Calculated properties

RbCdP (space group P6̄m2, hexagonal)
functional: r²SCAN
remark: without LO-TO splitting
maximum zone-center phonon frequency (no LO-TO splitting): 270 cm^-1

VW₃CN₃ (space group P6̄m2, hexagonal)
functional: PBEsol
compression modulus: 393 GPa

HfZrN (space group Pmn2₁, orthorhombic)
functional: SOGGA
mean density of states in a window of roughly ±0.2 eV centred on EF: 0.458 states/eV per atom

Ni₃Ag₃Sn₂ (space group P6̄m2, hexagonal)
functional: PBEsol
C33: 217.9 GPa
C44: 43.14 GPa
polycrystalline Poisson's ratio ν (Hill average): 0.364
polycrystalline P-wave velocity: 4.319 km s⁻¹
polycrystalline transverse sound velocity: 1.999 km s⁻¹
elastic Debye temperature θD: 270.1 K

MgBeCd₄Se₂Te₄ (space group C2, monoclinic), ε_[010] = +1%, uniaxial
functional: PBEsol
strain-induced change in total energy: 0.245 meV atom⁻¹
uniaxial tensile stress (negative in compression): 0.269 GPa

Ni₂B (space group I4/mcm, tetragonal), (001)-plane biaxial strain: -2%
functional: PBEsol+DMFT
maximum dynamically screened moment of a d shell in the paramagnetic state: 0.054 Bohr magnetons
maximum instantaneous local moment of a d shell: 1.035 Bohr magnetons
mass enhancement m*/m: 1.328

Ga₆Se₅S (space group Cm, monoclinic)
functional: HSE06+D3(BJ)
E_f: -0.69 eV/atom

CuPd₂ (space group I4/mmm, tetragonal), in the PtPd₂ lattice
functional: LDA
calculated E_gap: 0.00 eV

Ba2Ca2SiGeSe8 (space group Pm), on the lattice of Ba2Ca2SiGeS8
functional: r²SCAN
remark: without LO-TO splitting
maximum zone-center phonon frequency (no LO-TO splitting): 467 cm^-1

CaAuSb (space group Amm2)
functional: AM05
mean density of states in a window of roughly ±0.4 eV centred on EF: 0.322 states/eV per atom

Ca₃PN₃ (space group P4/mmm, tetragonal)
functional: HSE06
E_f: -0.62 eV/atom

Al₄GeO₈ (space group C2/m, monoclinic), ε_[100] = +2%, uniaxial
functional: HSE06
calculated E_gap: 5.92 eV

Ta2CrIr (space group P4/mmm)
functional: HSE06
remark: without LO-TO splitting
maximum zone-center phonon frequency (no LO-TO splitting): 298 cm^-1

BaVNiSb₂ (space group I4̄m2, tetragonal)
functional: SevenNet-0 (machine-learned potential)
E_f: -0.45 eV/atom

B3As2Sb (space group I-4m2), +2% biaxial strain in the (001) plane
functional: PBEsol
volume per atom: 15.4 Å^3/atom

β-Ta₂H
functional: PBEsol
mean density of states in a window of roughly ±0.2 eV centred on EF: 0.505 states/eV per atom
average Fermi velocity: 5.384 10⁵ m/s
intraband plasma frequency ωp (isotropic average): 6.096 eV
ρ0λ averaged over transport directions: 8.533 10⁻¹⁶ Ω m²

LiBaBi (space group P6̄m2, hexagonal)
functional: PBEsol
C13: 11.19 GPa
C33: 58.30 GPa
C44: 15.35 GPa
polycrystalline Poisson's ratio ν (Hill average): 0.220
polycrystalline P-wave velocity: 3.031 km s⁻¹
polycrystalline transverse sound velocity: 1.816 km s⁻¹

Ru₂Ni₂GeSi (space group P4mm, tetragonal)
functional: PBEsol
remark: without LO-TO splitting
maximum zone-center phonon frequency (no LO-TO splitting): 414 cm^-1

ZnO (space group R3m, rhombohedral)
functional: r²SCAN+D4
volume per atom: 11.7 Å^3/atom
measured: ZnO (P63mc): volume = 11.80 Å³/atom (diffraction)

chalcostibite CuSbS2 (space group Pnma)
functional: PET-OMAD-S (machine-learned potential)
E_f: -0.30 eV/atom
measured: formation enthalpy = -119 kJ/mol (298 K, EMF)

La2PdCuGe2 (space group P-6m2)
functional: r²SCAN+SOC
volume per atom: 22.7 Å^3/atom

Cu₅Sn (space group R32, rhombohedral), in the Cu₅Ge lattice
functional: r²SCAN
ρph(300 K) in the ab plane: 5.304 uOhm cm
c-axis electron-phonon resistivity at 300 K: 5.402 uOhm cm
λe-ph: 0.239
electron mean free path at 300 K: 21.31 nm
measured: unstrained Cu5Sn (phase not stated): resistivity = 27.5 μΩ cm (298 K)

Pb₃CdSnS₅ (space group R3m, rhombohedral), ε_[0001] = -0.5%, uniaxial
functional: HSE06
calculated lowest direct bandgap: 0.752 eV
strain-induced change in total energy: 0.121 meV atom⁻¹
uniaxial tensile stress (negative in compression): -0.310 GPa

Mg₃ZnSeTe₃ (space group Cm, monoclinic), (100)-plane biaxial strain: -0.75%
functional: HSE06
first-shell Se bond distance (max.): 2.627 Å
lattice strain Δd/d0 of the (100) planes: 0.545 %

YScCSe (space group P6₃mc, hexagonal)
functional: PBEsol
mean density of states in a window of roughly ±0.2 eV centred on EF: 0.089 states/eV per atom
arithmetic mean of the Voigt and Reuss shear moduli: 75.90 GPa
modulus of elasticity (Hill average): 186.2 GPa
C11: 203.3 GPa
C12: 68.16 GPa
C13: 61.76 GPa

Al₃GaC₂O₂ (space group Fmm2, orthorhombic), ε_[010] = +0.8%, uniaxial
functional: r²SCAN+SOC
volume per atom: 11.5 Å^3/atom

Hf₂Ta₃Pt (space group R3̄m, rhombohedral)
functional: HSE06
remark: without LO-TO splitting
maximum zone-center phonon frequency (no LO-TO splitting): 242 cm^-1

AuLi₂Zn (space group F4̄3m, cubic)
functional: WC
E_f: -0.43 eV/atom

NaSbTe₂ (space group P4mm, tetragonal)
functional: PBEsol+D3(BJ)
calculated E_gap: 0.16 eV
measured: NaSbTe2 (alloy, Fm-3m): band gap = 0.47 eV

BaSr₃O₃ (space group R3m, rhombohedral)
functional: TM
effective mass of electrons: 0.33 m0

Rb₃KH₄ (space group Pm3̄m, cubic)
functional: HSE06
compression modulus: 12 GPa

Nb₄SiC₂P (space group P6̄m2, hexagonal)
functional: LDA
mean density of states in a window of roughly ±0.2 eV centred on EF: 0.348 states/eV per atom